GdRh2 (Fd-3m): calculated and measured properties

Net moment
- experiment: 2.33 μB/atom (roughly, by magnetic measurements)
- calculated, HSEsol: 2.317 μB/atom
- calculated, r²SCAN: 2.343 μB/atom
- calculated, LDA: 2.337 μB/atom
- calculated, GGA-PBE: 2.327 μB/atom
- calculated, GGA-PBEsol: 2.333 μB/atom
- calculated, B3LYP: 2.327 μB/atom
- calculated, r²SCAN+D4: 2.343 μB/atom
- calculated, PBE0: 2.327 μB/atom
- calculated, r²SCAN0: 2.27 μB/atom
- calculated, rev-vdW-DF2: 2.327 μB/atom
- calculated, HSE: 2.307 μB/atom
- calculated, HSE06+D3: 2.32 μB/atom
- calculated, rVV10: 2.327 μB/atom
- calculated, LAK: 2.323 μB/atom

Lattice constant a
- experiment: 7.514 Å (MgCu2 type, Gd-rich sample)
- calculated, r²SCAN: 7.523 Å
- calculated, optB86b-vdW: 7.511 Å
- calculated, GGA-PBE: 7.573 Å
- calculated, LAK: 7.662 Å
- calculated, r²SCAN+D4: 7.497 Å
- calculated, HSE: 7.508 Å
- calculated, AM05: 7.454 Å
- calculated, r²SCAN+rVV10: 7.492 Å
- calculated, optB88-vdW: 7.56 Å
- calculated, GGA-PBEsol: 7.46 Å
- calculated, PBE0: 7.51 Å
- calculated, vdW-DF-cx: 7.475 Å
- calculated, LDA: 7.394 Å
- calculated, rVV10: 7.63 Å

Formation energy
- experiment: -196.2 kJ/mol, or -0.6778 eV/atom (formation enthalpy, powder, direct synthesis calorimetry)
- experiment: -196 kJ/mol, or -0.678 eV per atom (formation enthalpy, give or take 0.017, by direct synthesis calorimetry)
- calculated, r²SCAN+D3: -0.748 eV/atom
- calculated, BLYP: -0.783 eV/atom
- calculated, vdW-DF2: -0.773 eV/atom
- calculated, PBE0: -0.818 eV/atom
- calculated, GGA-PBE: -0.713 eV/atom
- calculated, revPBE: -0.706 eV/atom
- calculated, BEEF-vdW: -0.722 eV/atom
- calculated, LDA: -0.729 eV/atom
- calculated, B3LYP: -0.888 eV/atom
- calculated, HSE: -0.799 eV/atom
- calculated, GGA-PBEsol: -0.71 eV/atom
- calculated, RPBE: -0.702 eV/atom
- calculated, r²SCAN: -0.736 eV/atom
- calculated, AM05: -0.691 eV/atom